{"formula": "CaIr2", "sg": "Fd-3m", "case": "on the lattice of SrIr2", "xc": "PET-OMAD-S (machine-learned potential)", "lowest optical phonon at the zone centre (negative if imaginary) [cm⁻¹]": -56.66}
{"formula": "MoSe2", "case": "isolated sheet, strained +3% along both in-plane axes", "xc": "PBEsol", "energy relative to the unstrained cell [meV/atom]": 21.77, "mean in-plane stress, positive in tension [N/m]": 3.662}
{"formula": "cubic IrSi2", "sg": "Fm-3m, #225", "case": "under uniaxial strain of +2.4% in the [001] direction, other dimensions fixed", "xc": "AM05", "theoretical band gap [eV]": 0.00}
{"formula": "tetragonal PbTiO3", "case": "biaxial ε∥ = -1%, (001) plane", "observed": "unstrained PbTiO3 (P4mm): volume 12.66 Å³/atom (90 K, diffraction)", "xc": "PET-OMat-S (machine-learned potential)", "remark": "doubtful: it relaxed to a cell whose proportions differ from the given one's by over 8%", "volume [Å³ per atom]": 14.0}
{"formula": "BaTiO3", "sg": "Amm2", "observed": "BaTiO3 (tetragonal, P4mm): smallest direct gap 3.13 eV (single crystal, 298 K, from k^2 extrapolation, optical absorption edge)", "xc": "PBE0", "theoretical smallest direct gap [eV]": 4.714}
{"formula": "PtCoSi", "sg": "Pm", "xc": "PBEsol", "mean distance from the Co site to its first shell of neighbours [Å]": 2.507}
{"formula": "monoclinic Na2MgGeO4", "sg": "C2/m, #12", "xc": "LDA", "theoretical band gap [eV]": 2.72}
{"formula": "orthorhombic HfTiGe2Si2", "sg": "F222, #22", "xc": "PW91", "density of states within about 0.2 eV of the Fermi level [states/eV per atom]": 0.359}
{"formula": "monoclinic Sn2HfGeSi2N8", "sg": "Cm, #8", "case": "under uniaxial strain of +1.6% in the [001] direction, other dimensions fixed", "xc": "PBEsol", "theoretical smallest direct gap [eV]": 1.022}
{"formula": "trigonal SbTaS4", "sg": "P3m1, #156", "xc": "LDA", "remark": "doubtful: it includes the strain energy of another functional's geometry", "formation energy [eV per atom]": -0.66}
{"formula": "monoclinic NbWSi4", "sg": "C2/m, #12", "xc": "r2SCAN", "theoretical band gap [eV]": 0.00}
{"formula": "pyrite IrO2", "observed": "IrO2 (P42/mnm): volume 10.68 Å³/atom (diffraction)", "xc": "optB88-vdW", "volume [Å³ per atom]": 9.9}
{"formula": "monoclinic Ag2FeSiO4", "sg": "Pc, #7", "xc": "PBE+U", "largest spin moment on one atom [μB]": 3.720}
{"formula": "trigonal GeIn3SbSe7", "sg": "P3m1, #156", "xc": "PBE0", "theoretical band gap [eV]": 1.16}
{"formula": "YScH6O6", "sg": "P-6", "xc": "MACE-MPA-0 (machine-learned potential)", "formation energy [eV per atom]": -2.03}
{"formula": "cubic SrCdHf2O6", "sg": "Fm-3m, #225", "xc": "PBE0", "theoretical band gap [eV]": 1.94}
{"formula": "4H-Ag", "sg": "P63/mmc", "xc": "rev-vdW-DF2", "density of states within about 0.2 eV of the Fermi level [states/eV per atom]": 0.276, "mean Fermi velocity [10⁵ m/s]": 13.75, "energy relative to the bcc structure [meV/atom]": -26.55}
{"formula": "orthorhombic NbMoAs2", "sg": "Pmm2, #25", "case": "+3% equibiaxial strain in (010), other strain components zero", "xc": "PET-OMAD-S (machine-learned potential)", "energy relative to the unstrained cell [meV/atom]": 27.98, "mean in-plane stress, positive in tension [GPa]": 8.541}
{"formula": "orthorhombic ordered Sn0.5Ge0.5O2", "sg": "Cmmm, #65", "case": "+2% equibiaxial strain in (001), other strain components zero", "xc": "PBE0@PBE", "theoretical band gap [eV]": 3.06}
{"formula": "Cu2HOI", "sg": "Pnma", "xc": "PBEsol", "volume [Å³ per atom]": 17.2}
{"formula": "PbGeP2", "sg": "I-42d", "xc": "PBEsol", "remark": "doubtful", "density of states within about 0.2 eV of the Fermi level [states/eV per atom]": 0.045}
{"formula": "monoclinic CsEuGa4H4", "sg": "P2/m, #10", "xc": "PET-OMat-S (machine-learned potential)", "remark": "without LO-TO splitting", "highest zone-center phonon frequency [cm⁻¹]": 1396}
{"formula": "monoclinic Sn2GeSb", "sg": "Cm, #8", "xc": "PET-MAD-S 1.6 (machine-learned potential)", "lowest optical phonon at the zone centre (negative if imaginary) [cm⁻¹]": 39.04}
{"formula": "zinc-blende ZnS", "case": "under uniaxial strain of +1.6% in the [001] direction, other dimensions fixed", "observed": "unstrained ZnS (zincblende, F-43m): hole mass 0.59 m_e (300 K)", "xc": "SCAN", "hole mass (harmonic mean over directions) [m_e]": 0.390}
{"formula": "Cs2HgO2", "sg": "I4/mmm", "case": "-2% biaxial strain in the (001) plane", "xc": "PBE", "energy relative to the unstrained cell [meV/atom]": 2.315, "mean in-plane stress, positive in tension [GPa]": -0.531}
{"formula": "rhombohedral Y3FeIr5", "sg": "R-3, #148", "xc": "PBE", "net magnetic moment [μB per atom]": 0.00}
{"formula": "triclinic Li4AlGa3O8", "sg": "P1, #1", "case": "biaxial ε∥ = -2.4%, (001) plane", "xc": "r2SCAN", "energy relative to the unstrained cell [meV/atom]": 6.990, "mean in-plane stress, positive in tension [GPa]": -3.863}
{"formula": "PbZnSeTe", "sg": "P3m1", "xc": "WC", "hole mass (harmonic mean over directions) [m_e]": 0.451, "elastic constant C11 [GPa]": 47.65, "elastic constant C12 [GPa]": 27.06, "elastic constant C13 [GPa]": 30.65, "elastic constant C33 [GPa]": 61.50}
{"formula": "tetragonal K3Ag2MnF9", "sg": "P4/mmm, #123", "xc": "PBE+U", "lattice constant a [Å]": 4.325, "lattice constant c [Å]": 13.23}
{"formula": "tetragonal CuMnSb", "sg": "I-4m2, #119", "case": "biaxial ε∥ = +1%, (100) plane", "xc": "MACE-MPA-0 (machine-learned potential)", "energy relative to the unstrained cell [meV/atom]": 1.070, "mean in-plane stress, positive in tension [GPa]": 0.893}
{"formula": "tetragonal CsBr2F", "sg": "P4/mmm, #123", "xc": "PET-MAD-S 1.6 (machine-learned potential)", "lowest optical phonon at the zone centre (negative if imaginary) [cm⁻¹]": -40.31}
{"formula": "monoclinic SnGeSi2O8", "sg": "P2/m, #10", "case": "under uniaxial strain of +3% in the [010] direction, other dimensions fixed", "xc": "PBE", "remark": "without LO-TO splitting", "highest zone-center phonon frequency [cm⁻¹]": 829}